crystal & symmetry & case & method & remark & result & measured \\
\hline
Ni1 Si4 Ti1 & #123 & Cu(Ni), 1 in 4 & PBEsol & - & ΔE_sub 1.48 eV & - \\
AuCuSn2 & Pnnm & - & MACE-MPA-0 (machine-learned potential) & - & VRH shear modulus G 20.12 GPa; VRH Young's modulus 55.34 GPa; Poisson's ratio from the Hill-averaged bulk and shear moduli 0.375; longitudinal acoustic velocity (polycrystalline average) 3.247 km s⁻¹; transverse elastic wave velocity in the polycrystal 1.453 km s⁻¹; Θ_D (elastic) 175.0 K & - \\
PbO & Pmn21 & sheet, 4 layers & PBE+D3(BJ) & - & E_vac − E_CBM 2.71 eV & - \\
collapsed tetragonal CaFe2As2 & - & neutral Va(Fe), 25-atom cell & PBE & - & electronic DOS in a window of about ±0.4 eV centered on the Fermi energy 0.687 states/eV per atom & - \\
B2 Si1 V5 & #140 & Nb(V) (14-fold site), 5% Nb & r2SCAN & - & lattice parameter a 5.797 Å; lattice parameter c 10.74 Å; average distance from the dopant site to its 14 nearest neighbors 2.574 Å; relative change in volume per atom 1.702 % & - \\
As1 Mg6 Sb3 & #8 & - & PBE & - & mass density 3.830 g/cc; average nearest-neighbor distance ⟨d_NN⟩ 2.801 Å; lattice parameter a 16.19 Å; cell parameter along the b axis 4.554 Å; lattice parameter c 7.797 Å; conventional-cell β 117.9 degrees & - \\
Li2TaSbO6 & R-3 & (11-20) surface, 7.8 Å film & HSE06@PBE & - & E_vac − E_CBM 4.69 eV & - \\
chalcopyrite-type CuPN2 & - & (110) slab, 4.6 Å film & r2SCAN & - & E_surf 1.66 J/m^2 & - \\
Ga3 In2 N6 Sc1 & #6 & - & mBJ & - & effective mass of electrons 0.24 m0 & - \\
beta-ZnP2 & P21/c & (001) surface, 3.7 Å film & PBE & - & E_vac − E_CBM 4.49 eV & - \\
Hf3TiS8 & P2/m & - & LDA & - & theoretical bandgap 0.46 eV & - \\
MgCdS2 & P4/mmm & P substituting for S (next to 2 Cd and 4 Mg), 1 in 16 & r2SCAN & - & ΔE_sub 2.92 eV & - \\
Cd3 Hg2 S3 Se2 & #160 & (11-20) slab, 8.6 Å film & PBE+D3(BJ) & - & E_vac − E_CBM 4.36 eV & - \\
diamond cubic Si & Fd-3m & (110) surface, 5.8 Å film, hydrogen-capped & HSE06 & - & theoretical direct gap E_g,dir 2.218 eV & bulk Si (Fd-3m): smallest direct gap 3.5 eV (single crystal, approximate) \\
Ge1 Ni1 Pd1 Si1 & #31 & - & MACE-MPA-0 (machine-learned potential) & - & VRH shear modulus G 55.33 GPa; VRH Young's modulus 146.4 GPa & - \\
Al1 F8 Ga1 Na2 & #38 & - & r2SCAN & - & enthalpy of formation -3.30 eV/atom & - \\
rock-salt BaSe & Fm-3m & (001) surface, 6.7 Å film & PBE+D3 & - & valence band maximum below the vacuum level 4.19 eV & BaSe (cubic, Fm-3m): ionisation energy 4.7 eV (298 K, photoelectric threshold) \\
Ge1 O8 Si1 Sn2 & #1 & - & PBEsol & - & transverse elastic wave velocity in the polycrystal 1.845 km s⁻¹; Θ_D (elastic) 232.4 K & - \\
In4 S1 Se2 Te1 & #8 & isolated sheet, 2 layers & PBE+D3(BJ) & - & cleavage energy 0.31 J/m^2 & - \\
Ga1 La3 & #221 & - & r2SCAN & - & electronic DOS in a window of about ±0.2 eV centered on the Fermi energy 1.292 states/eV per atom; Fermi velocity averaged over the Fermi surface 3.212 10⁵ m/s & - \\
Mo3 Se3 Te5 W1 & #6 & - & r²SCAN+rVV10 & doubtful & effective mass of electrons 0.58 m0 & - \\
C1 Li2 Sr2 Te1 & #31 & neutral Va(Li) (11-fold site), 24-atom cell & PBEsol & doubtful: the moment doesn't fit the electron count, so bands are partly filled on this k-mesh & total spin magnetic moment of the cell 0.877 μ_B; highest spin moment of any atom 0.177 μ_B & - \\
PdTe2 & - & (10-10) film, about 11 Å thick, with Se for the outermost Te & PW91 & - & electronic DOS in a window of about ±0.2 eV centered on the Fermi energy 0.521 states/eV per atom & - \\
Hf1 O4 Si1 & #141 & (110) slab, 9.3 Å film & HSE06 & - & valence band maximum below the vacuum level 9.08 eV & - \\
Al2 C2 Mn1 Sc5 & #139 & - & r2SCAN & - & mass density 3.411 g/cc; average nearest-neighbor distance ⟨d_NN⟩ 2.363 Å; lattice parameter a 6.380 Å; lattice parameter c 8.558 Å; mean Mn–neighbor distance (2 nearest neighbors) 2.054 Å; mean Sc–neighbor distance (2 nearest neighbors) 2.251 Å & - \\
anti-K2NiF4-type Ca4As2O & - & (100) slab, 6.7 Å film & PBEsol & - & WF 3.24 eV & - \\
Br1 Mo1 Te4 & #2 & isolated sheet, 2 layers & r²SCAN+D3(BJ) & - & E_vac − E_CBM 3.97 eV & - \\
Ni & #225 & - & PBEsol & - & electronic DOS in a window of about ±0.4 eV centered on the Fermi energy 1.561 states/eV per atom; degree of spin polarisation around E_F -68.16 %; highest spin moment of any atom 0.684 μ_B & ordered moment 0.6 μB (for Ni, reduced to saturation at 0 K) \\
MoP & P3m1 & neutral P vacancy, under +1.2% of biaxial strain in the (0001) plane, 36-atom cell, P-rich & AM05 & doubtful: it includes the strain energy of another functional's geometry & formation energy 3.72 eV & - \\
Al1 As2 Ga3 P2 & #8 & - & PBEsol+SOC & - & theoretical bandgap 0.93 eV & - \\
Al1 In2 Sb3 & #156 & neutral Va(In) (site 1 of 2), 24-atom cell, from the pure elements & PBE & doubtful: it includes the strain energy of another functional's geometry & formation energy 1.35 eV & - \\
fcc Ti & - & neutral N(i), 27-atom cell & PBE & - & electronic DOS in a window of about ±0.4 eV centered on the Fermi energy 1.557 states/eV per atom & - \\